Calculated properties

- Mo4SSeTe6 (Pm), -1.5% uniaxial strain along [010]: rev-vdW-DF2 a 5.997 Å, lattice constant b 3.405 Å, cell length c 13.91 Å, calculated density 7.370 g/cm^3, mean nearest-neighbour (NN) spacing 2.603 Å, minimum first-shell distance around S 2.419 Å
- orthorhombic ordered W0.5Mo0.5Ge0.5Si1.5 (Amm2): DFT-PBEsol a 4.563 Å, lattice constant b 4.560 Å, cell length c 7.908 Å, calculated density 8.812 g/cm^3, mean nearest-neighbour (NN) spacing 2.604 Å
- Zr2Fe3Al (P63/mmc): DFT-PBE a 5.035 Å, cell length c 8.149 Å
- monoclinic Fe7Co4Ni3 (Pm): DFT-PBEsol a 5.596 Å, lattice constant b 3.444 Å, cell length c 7.927 Å, calculated density 8.814 g/cm^3, mean nearest-neighbour (NN) spacing 2.461 Å, lattice angle β of the conventional cell 98.12 deg
- FeCdGa4Bi4 (C222), at 4.5 GPa: DFT-PBEsol a 6.450 Å, lattice constant b 11.41 Å, cell length c 6.003 Å, calculated density 9.640 g/cm^3, mean nearest-neighbour (NN) spacing 2.636 Å, average distance from the Fe site to its 8 nearest neighbors 2.624 Å
- NiFe (Pmmn), +1% biaxial strain in the (001) plane: DFT-PBEsol a 2.529 Å, lattice constant b 3.436 Å, cell length c 5.031 Å, calculated density 8.699 g/cm^3, mean nearest-neighbour (NN) spacing 2.446 Å, minimum first-shell distance around Fe 2.446 Å [measured: unstrained NiFe (tetrataenite, P4/mmm): density 8.275 g/cm³ (calculated from cell)]
- trigonal Li2CuCl3 (P-3m1): DFT-PBEsol a 3.602 Å, cell length c 8.665 Å, calculated density 3.134 g/cm^3, mean nearest-neighbour (NN) spacing 2.523 Å
- GaAlO3 (R3c), +1.5% uniaxial strain along [0001]: DFT-PBEsol a 4.875 Å, cell length c 13.40 Å, calculated density 5.226 g/cm^3, mean nearest-neighbour (NN) spacing 1.889 Å, minimum first-shell distance around Ga 1.919 Å, maximum first-shell bond length around gallium 2.098 Å
- fluorite HfO2: DFT-PBE a 5.081 Å, calculated density 10.66 g/cm^3, mean nearest-neighbour (NN) spacing 2.200 Å [measured: a = 5.12 Å (fluorite), density 10.3 g/cm³ (fluorite, high-temperature phase)]
- orthorhombic ordered Hf0.5Ti0.5N (Pmmn): DFT-PBE a 3.062 Å, lattice constant b 5.303 Å, cell length c 5.266 Å, calculated density 9.878 g/cm^3, mean nearest-neighbour (NN) spacing 2.184 Å, minimum first-shell distance around N 2.170 Å
- Si2CGe (Cm), -1.5% biaxial strain in the (001) plane: rVV10 a 14.73 Å, lattice constant b 3.145 Å, cell length c 6.473 Å, calculated density 3.180 g/cm^3, mean nearest-neighbour (NN) spacing 1.972 Å, minimum first-shell distance around Si 1.782 Å
- rock-salt AgF: DFT-PBE a 5.019 Å, calculated density 6.664 g/cm^3, mean nearest-neighbour (NN) spacing 2.510 Å, minimum first-shell distance around Ag 2.510 Å, maximum first-shell bond length around silver 2.510 Å [measured: a = 4.93 Å (NaCl type), density 7.076 g/cm³ (293 K)]
- hexagonal Hf6FeGa2 (P-62m): DFT-PBEsol a 7.666 Å, cell length c 3.272 Å, calculated density 12.63 g/cm^3, mean nearest-neighbour (NN) spacing 2.709 Å
- SmFe3Al9 (C2/m): DFT-PBE a 5.057 Å, lattice constant b 12.59 Å, cell length c 6.696 Å, lattice angle β of the conventional cell 111.3 deg
- orthorhombic CsYV2O7 (Pmc21): PBE+U a 10.78 Å, lattice constant b 5.249 Å, cell length c 5.419 Å
- La2Ru3Pt3B4 (P6/mmm): DFT-PBEsol a 5.693 Å, cell length c 5.880 Å, calculated density 12.17 g/cm^3, mean nearest-neighbour (NN) spacing 2.298 Å, minimum first-shell distance around La 2.839 Å, maximum first-shell bond length around lanthanum 3.287 Å
- monoclinic ordered HfS0.25Se1.75 (Cm), -1.2% isotropic strain within the (100) plane: PBE+D3(BJ) a 25.06 Å, lattice constant b 3.662 Å, cell length c 6.325 Å, calculated density 7.676 g/cm^3, mean nearest-neighbour (NN) spacing 2.626 Å, minimum first-shell distance around Se 2.653 Å
- rhombohedral Fe3GaBi (R-3m): DFT-PBE a 5.364 Å, cell length c 18.62 Å, calculated density 9.584 g/cm^3, mean nearest-neighbour (NN) spacing 2.574 Å, minimum first-shell distance around Bi 2.718 Å, maximum first-shell bond length around bismuth 3.525 Å
- alpha-CsCl (Pm-3m): DFT-PBE a 4.206 Å, calculated density 3.757 g/cm^3, mean nearest-neighbour (NN) spacing 3.643 Å, minimum first-shell distance around Cl 3.643 Å, maximum first-shell bond length around chlorine 3.643 Å [measured: a = 4.115 Å (diffraction), density 3.97 g/cm³ (cubic)]
- hexagonal TiMoN2 (P-6m2), +2% isotropic strain within the (0001) plane: DFT-PBEsol a 2.897 Å, cell length c 5.486 Å, calculated density 7.159 g/cm^3, mean nearest-neighbour (NN) spacing 2.156 Å, minimum first-shell distance around Mo 2.148 Å, maximum first-shell bond length around molybdenum 2.148 Å
- orthorhombic ordered InP0.5As0.5 (Pmm2): DFT-PBEsol a 4.234 Å, lattice constant b 4.234 Å, cell length c 17.92 Å, calculated density 5.202 g/cm^3, mean nearest-neighbour (NN) spacing 2.581 Å, minimum first-shell distance around P 2.561 Å
- tetragonal CaCu2Si2 (I4/mmm), at p = 2 GPa: DFT (LDA) a 3.947 Å, cell length c 9.675 Å, calculated density 4.921 g/cm^3, mean nearest-neighbour (NN) spacing 2.473 Å, minimum first-shell distance around Ca 3.025 Å, maximum first-shell bond length around calcium 3.122 Å [measured: CaCu2Si2 (I4/mmm) at ambient pressure: a = 4.04, c = 10 Å]
- SrPbNb2O6 (P4/mmm), +2% biaxial strain in the (001) plane: DFT-PBE a 4.150 Å, cell length c 8.066 Å, calculated density 6.893 g/cm^3, mean nearest-neighbour (NN) spacing 2.213 Å, minimum first-shell distance around Pb 2.925 Å, maximum first-shell bond length around lead 2.934 Å
- γ-Nb4N3 (I4/mmm), -1.2% isotropic strain within the (001) plane: DFT-PBEsol a 4.300 Å, cell length c 8.616 Å, calculated density 8.623 g/cm^3, mean nearest-neighbour (NN) spacing 2.150 Å, minimum first-shell distance around N 2.150 Å, maximum first-shell bond length around nitrogen 2.170 Å [measured: unstrained Nb4N3 (γ, I4/mmm): a = 4.386, c = 8.683 Å; unstrained NbN0.75 (alloy, γ, I4/mmm): density 8.32 g/cm³ (pycnometric)]
- SrCo2Nb2O9 (Cmc21): PBE+U a 23.74 Å, lattice constant b 5.610 Å, cell length c 5.549 Å
- tetragonal Cu2CdSnO4 (I4mm), at p = 15 GPa: r2SCAN+D3(BJ) a 5.431 Å, cell length c 5.916 Å, calculated density 8.036 g/cm^3, mean nearest-neighbour (NN) spacing 2.018 Å, relative change in volume ΔV/V0 -12.06 %
- ZrMo2O8 (P-3m1): PBE+D3(BJ) a 5.924 Å, cell length c 5.830 Å, calculated density 3.853 g/cm^3, mean nearest-neighbour (NN) spacing 1.792 Å, minimum first-shell distance around Zr 2.083 Å, maximum first-shell bond length around zirconium 2.083 Å [measured: ZrMo2O8 (phase not stated): density 3.9 g/cm³]
- PbC2O4 (P-1): rev-vdW-DF2 a 5.536 Å, lattice constant b 5.669 Å, cell length c 6.841 Å, calculated density 5.319 g/cm^3, mean nearest-neighbour (NN) spacing 1.440 Å, minimum first-shell distance around C 1.259 Å
- rhombohedral Mn2Co4GeSb (R-3m): DFT (LDA) a 4.049 Å, cell length c 19.92 Å, calculated density 9.512 g/cm^3, mean nearest-neighbour (NN) spacing 2.407 Å, minimum first-shell distance around Ge 2.402 Å, maximum first-shell bond length around germanium 2.462 Å
- Fe3CuSbP (Pmc21): DFT-PBE a 3.663 Å, lattice constant b 7.238 Å, cell length c 6.089 Å
- orthorhombic MnGe3S2Se2 (Imm2), +1.5% isotropic strain within the (001) plane: DFT-PBE a 5.573 Å, lattice constant b 5.607 Å, cell length c 10.92 Å, calculated density 4.816 g/cm^3, mean nearest-neighbour (NN) spacing 2.619 Å, minimum first-shell distance around Mn 2.504 Å
- monoclinic ordered W0.25Mo0.75O3 (Pm), -0.5% isotropic strain within the (001) plane: rev-vdW-DF2 a 3.849 Å, lattice constant b 3.703 Å, cell length c 14.29 Å, calculated density 5.413 g/cm^3, mean nearest-neighbour (NN) spacing 1.777 Å, minimum first-shell distance around W 1.710 Å